Crystal  Space group  Case  Method  Remark  Electron affinity [eV]  experiment
(11-20)-oriented ordered Sn0.25Si0.75 surface  R3m  12.2 Å film with H-terminated surfaces  LDA  -  3.84  -
3R-MoTe2  R3m  sheet, layer count 1  PBE+D2  -  3.70  MoTe2 (P63/mmc): electron affinity = 4.14 eV (film, 5.6 nm, UPS valence edge combined with the Tauc gap)
(100)-oriented HInO2 surface  Pmn2_1  4.9-Å-thick slab  PBEsol  -  4.64  -
GaSe  -  neutral Ga-on-Se antisite in a sheet, 32-atom cell  r2SCAN  doubtful  4.43  -
BiSbTe3  C2/m  sheet, 2L  PBE+D3(BJ)  -  4.33  -
(11-20)-oriented Ga2NAs surface  P3m1  7.3-Å-thick slab  RPBE  -  4.29  -
(100)-oriented PbFCl-type SrFBr surface  -  4.2-Å-thick slab  rVV10  -  2.64  -
(110)-oriented ordered PbS0.8Se0.2 surface  I4/mmm  8.8-Å-thick slab  r2SCAN  -  3.35  -
(010)-oriented Ga2Al3NP4 surface  Cm  3.7-Å-thick slab  PBE  -  3.68  -
ordered AlTe0.5Se0.5  -  sheet  PBEsol  -  3.82  -
ZnWO4  P2/c  (001) surface, 10.0 Å film  LDA  -  4.97  -
(11-20)-oriented ordered InP0.6As0.4 surface  R3m  4.3-Å-thick slab  r2SCAN  -  3.50  -